First-principles data

At the r2SCAN level, LiVO2 (space group R-3m) shows a mean atomic volume of 8.3 Å3/atom.

According to PBEsol, Ca2SrP2O8 (space group R-3m, No. 166) (+1.2% uniaxial strain along [0001]) has a mean atomic volume of 11.7 Å3/atom.

According to r2SCAN, Al3P2As (space group Cm, No. 8) has a mean atomic volume of 21.2 Å3/atom.

At the PBEsol level, AuCuO2 (space group R-3m, No. 166) shows a mean atomic volume of 14.0 Å3/atom.

At the r²SCAN+rVV10 level, CaSnO2 (space group P4mm, No. 99) shows a mean atomic volume of 17.2 Å3/atom.

According to PBEsol, Ga3P2As (space group Cc, No. 9) has a mean atomic volume of 20.9 Å3/atom.

According to PET-OMat-S (machine-learned potential), LaHg2 (space group P6/mmm, No. 191) (-3% biaxial strain in the (0001) plane) has a mean atomic volume of 26.8 Å3/atom. When unstrained LaHg2 (P6/mmm) is measured, the volume is 25.83 Å³/atom (diffraction).

According to PBE, tetragonal barium titanate (space group P4mm, No. 99) (at 4 GPa) has a mean atomic volume of 13.0 Å3/atom. Measurements on BaTiO3 (P4mm) at ambient pressure find a volume of 12.81 Å³/atom (298 K, diffraction).

According to PET-OMat-S+D3(BJ) (machine-learned potential), InScB2S6 (space group R-3) has a mean atomic volume of 19.0 Å3/atom.

According to PET-OMat-S (machine-learned potential), ZrTiSi2 (space group Pmn21) has a mean atomic volume of 16.4 Å3/atom.

At the PBE level, C15 NaPt2 (at 2.5 GPa) shows a mean atomic volume of 17.9 Å3/atom. When NaPt2 (Fd-3m) at ambient pressure is measured, the volume is 17.45 Å³/atom (diffraction).

According to WC, wurtzite aluminum antimonide (+0.5% biaxial strain in the (11-20) plane) has a mean atomic volume of 29.8 Å3/atom. In the lab, unstrained AlSb (F-43m) shows a volume of 28.86 Å³/atom (diffraction).

According to PET-OMat-S+D3(BJ) (machine-learned potential), zinc-blende aluminum arsenide (-1.5% biaxial strain in the (001) plane) has a mean atomic volume of 22.4 Å3/atom. As measured, unstrained AlAs (F-43m) has a volume of 22.67 Å³/atom (diffraction).

At the r²SCAN+D3(BJ)-ATM level, ZrSi2O6 (space group C222, No. 21) (at 3 GPa) shows a mean atomic volume of 16.5 Å3/atom.

At the PBE+D3(BJ) level, Mo2S2SeTe (space group P3m1) shows a mean atomic volume of 19.3 Å3/atom.

At the MACE-MPA-0 (machine-learned potential) level, Ba2FeTeO6 (space group I4/mmm) shows a mean atomic volume of 14.6 Å3/atom.

At the CHGNet 0.3.0+D3(BJ) (machine-learned potential) level, ordered Mg0.5Zn0.5S0.5Se0.5 (space group P3m1, No. 156) shows a mean atomic volume of 22.6 Å3/atom.

According to LDA, Al5InN6 (space group C2/m, No. 12) has a mean atomic volume of 8.8 Å3/atom.

According to MACE-MPA-0 (machine-learned potential), K3Re2OBr10 (space group I4/mmm, No. 139) has a mean atomic volume of 33.4 Å3/atom.

At the PBEsol level, TiCrO3 (space group R-3, No. 148) shows a mean atomic volume of 9.8 Å3/atom.

According to MACE-MPA-0 (machine-learned potential), B4AlP4As (space group Imm2, No. 44) has a mean atomic volume of 13.5 Å3/atom.

According to PBEsol, wurtzite cadmium telluride (space group P6_3mc, No. 186) (+0.5% uniaxial strain along [1-100]) has a mean atomic volume of 33.9 Å3/atom. When unstrained CdTe (F-43m) is measured, the volume is 34.01 Å³/atom (diffraction).

According to PET-OMat-S+D3(BJ) (machine-learned potential), β-gallium(II) sulfide (space group P6_3/mmc, No. 194) has a mean atomic volume of 21.5 Å3/atom. As measured, it has a volume of 21.57 Å³/atom (diffraction).

According to PBEsol+U, LaSi2TaO8 (space group I-4m2, No. 119) has a mean atomic volume of 11.7 Å3/atom.